{"formula": "AlIn2GaAs4", "sg": "P-42m", "case": "+0.8% uniaxial strain along [001]", "xc": "SevenNet-l3i5 (machine-learned potential)", "remark": "without LO-TO splitting", "highest phonon wavenumber at q = 0 (without LO–TO splitting) [cm-1]": 307}
{"formula": "cubic strontium titanate", "case": "+4.5% equibiaxial strain in (001)", "lab value": "unstrained SrTiO3 (cubic perovskite, Pm-3m): highest zone-centre phonon 544 cm⁻¹ (single crystal, 300 K, infrared ellipsometry)", "xc": "r2SCAN+D3(BJ)", "remark": "without LO-TO splitting", "highest phonon wavenumber at q = 0 (without LO–TO splitting) [cm-1]": 536}